DFT results

r2SCAN meta-GGA predicts that tetragonal strontium zinc nitride (Sr2ZnN2) (I4/mmm, #139) has a bulk modulus of 73 GPa.
r²SCAN+rVV10 gives orthorhombic barium zinc antimonide (Ba2ZnSb2) (Ibam, #72) a bulk modulus of 37 GPa.
r2SCAN meta-GGA gives cubic tantalum zinc carbide (Ta3Zn3C) (Fd-3m, #227) a bulk modulus of 191 GPa.
r2SCAN meta-GGA gives NbNi4Rh (F-43m) a bulk modulus of 243 GPa.
r²SCAN+rVV10 gives rhombohedral ordered CaSe0.5S0.5 (R-3m, #166) a bulk modulus of 58 GPa.
r2SCAN meta-GGA predicts that orthorhombic scandium silicide (Sc5Si4) (Pnma, #62) has a bulk modulus of 94 GPa.
r²SCAN+rVV10 predicts that orthorhombic Y4SiC2 (Cmcm, #63) has a bulk modulus of 95 GPa.
r2SCAN meta-GGA predicts that orthorhombic Rh5Pt intermetallic (Cmmm, #65) has a bulk modulus of 281 GPa.
r²SCAN+rVV10 predicts that rhombohedral Sb14Te13Se8 (R-3, #148) has a bulk modulus of 32 GPa.
r2SCAN meta-GGA predicts that orthorhombic Ru2Rh intermetallic (Cmcm, #63) has a bulk modulus of 320 GPa.
r²SCAN+rVV10 predicts that monoclinic LiUO2(BO3) (P2_1/c, #14) has a bulk modulus of 72 GPa.
r2SCAN meta-GGA gives rhombohedral dysprosium chromium oxide (Dy3CrO6) (R-3, #148) a bulk modulus of 166 GPa.
r²SCAN+U gives monoclinic magnesium iron oxide (Mg3FeO4) (C2/m, #12) a bulk modulus of 161 GPa. In experiments on Mg0.75Fe0.25O (alloy, Fm-3m), the bulk modulus is 160 GPa (300 K, spin-crossover EOS refit).
DFT (PBEsol) gives tetragonal scandium zirconium antimonide (ScZr2Sb) (P4_2/mmc, #131) a bulk modulus of 100 GPa.
r2SCAN meta-GGA predicts that tetragonal Sc3SiTe2 (I4/mmm, #139) has a bulk modulus of 65 GPa.
r²SCAN+rVV10 gives rhombohedral Sr2Rh3Zn intermetallic (R-3m, #166) a bulk modulus of 104 GPa.